Simulation summary

Within WC, Zn₃Zr (Pm3̄m) is found to have a density of states within about 0.2 eV of the Fermi level of 0.655 states/eV per atom, a mean Fermi velocity of 4.210 10⁵ m/s, a shear modulus (Hill average) of 50.93 GPa, a Young's modulus (Hill average) of 132.2 GPa, an elastic constant C11 of 145.2 GPa and an elastic constant C12 of 90.72 GPa.
Ba₂Br₂O (Ibam) (on the lattice of Ba2OI2) was studied in PBE0@PBE, where its theoretical smallest direct gap equals 5.407 eV.
Within DFT-PBEsol, C3Si2 (R3m) (+0.5% biaxial strain in the (0001) plane) is found to have a volume of 10 Å³/atom.
C₄Hf₂WZr (C2/m) (-0.5% biaxial strain in the (100) plane) was studied in DFT-r2SCAN, where its density of states within about 0.2 eV of the Fermi level equals 0.280 states/eV per atom, its energy relative to the unstrained cell equals 1.122 meV/atom and its mean in-plane stress, positive in tension equals -2.973 GPa.
ScGe2SbSe5 (P3m1) was studied in rev-vdW-DF2, where its volume equals 24 Å³/atom.
Within r²SCAN+rVV10, Ga2AlAs3 (P3m1) is found to have a theoretical band gap of 1.3 eV.
1T-HfSe2 (P-3m1) was studied in r²SCAN+D3(BJ), where its hole mass (harmonic mean over directions) equals 0.326 m_e.
ordered InGa₀.₅Al₀.₅Se₃ (P6̄m2) was studied in DFT-PBEsol, where its elastic constant C44 equals 28.95 GPa, its Poisson's ratio (Hill average) equals 0.363, its longitudinal speed of sound in a polycrystal equals 4.046 km/s, its transverse speed of sound in a polycrystal equals 1.875 km/s and its elastic Debye temperature equals 216.9 K.
Within DFT-PBE, lutetium oxysulfide (P3̄m1) is found to have a volume of 16 Å³/atom.
Within revPBE, AlGaN₃Y (P2₁) is found to have a theoretical band gap of 2.5 eV.
Within MACE-MPA-0 (machine-learned potential), GaGe₂Si (P1) (P1 order with 62% unlike pairs) is found to have a shear modulus (Hill average) of 16.89 GPa, a Young's modulus (Hill average) of 46.03 GPa, a highest zone-centre vibration of the computed cell of 261.2 cm⁻¹ and an energy relative to the P2 order of -10.28 meV/atom.
Within DFT-r2SCAN, KNiO₇V₂ (P2/c) is found to have a largest spin moment on one atom of 0.930 μB.
Within GLLB-SC, an isolated sheet of platinum diselenide (+1.2% uniaxial strain in its plane, at right angles to a shortest lattice vector) (remark: doubtful) is found to have a mean electron mass of 0.31 m_e.
Within HSE06@PBE, Ge₃HfO₈ (Cmmm) is found to have a theoretical smallest direct gap of 3.748 eV.
NiAuCu2In2 (P3m1) was studied in BLYP, where its volume equals 17 Å³/atom.
Within DFT-PBE, L10 AuCu (P4/mmm) (at 3 GPa) is found to have a lattice constant a of 2.858 Å, a lattice constant c of 3.599 Å, a density of 14.71 g/cm³, a mean distance to the nearest neighbour of 2.706 Å, a shortest distance from Au to its first shell of neighbours of 2.706 Å and a longest distance from Au to its first shell of neighbours of 2.858 Å. In the lab, AuCu (tetra-auricupride, P4/mmm) at ambient pressure shows a density of 15.03 g/cm³. In the lab, AuCu (P4/mmm) at ambient pressure shows a = 2.8, c = 3.67 Å (diffraction).
Within r²SCAN+D3(BJ), Mo₃S₈Ti (P6̄m2) is found to have a lattice constant a of 3.204 Å, a lattice constant c of 24.45 Å, a density of 4.522 g/cm³, a mean distance to the nearest neighbour of 2.405 Å, a shortest distance from Mo to its first shell of neighbours of 2.408 Å and a longest distance from Mo to its first shell of neighbours of 2.408 Å.
C₆Si₅Sn (P3m1) was studied in PET-OMat-S (machine-learned potential), where its elastic constant C44 equals 137.8 GPa.
ordered LiTa₀.₅Nb₀.₅O₃ (R3̄) was studied in PET-OMAD-S (machine-learned potential) (remark: without LO-TO splitting), where its top optical phonon equals 872 cm-1.
ordered MgSe₀.₄Te₀.₆ (I4̄m2) was studied in PET-OMAD-S+D3(BJ) (machine-learned potential), where its volume equals 29 Å³/atom.
Within DFT-PBEsol, GaN₃ScY (Cm) (on the lattice of YGaAlN3) is found to have a mean distance to the nearest neighbour of 1.966 Å and a mean distance from the Sc site to its 4 nearest neighbours of 2.000 Å.
ruthenium diselenide (Pnnm) (on the lattice of FeSe2) was studied in DFT-PBEsol, where its shear modulus (Hill average) equals 97.85 GPa, its Young's modulus (Hill average) equals 260.9 GPa, its Poisson's ratio (Hill average) equals 0.333, its longitudinal speed of sound in a polycrystal equals 6.593 km/s and its transverse speed of sound in a polycrystal equals 3.296 km/s.
AlCuPt₂ (P4/mmm) was studied in WC, where its density of states within about 0.2 eV of the Fermi level equals 0.181 states/eV per atom and its mean Fermi velocity equals 6.033 10⁵ m/s.
Within DFT-PBEsol, BInNSb (R3m) is found to have an energy of formation of 0.1 eV/atom.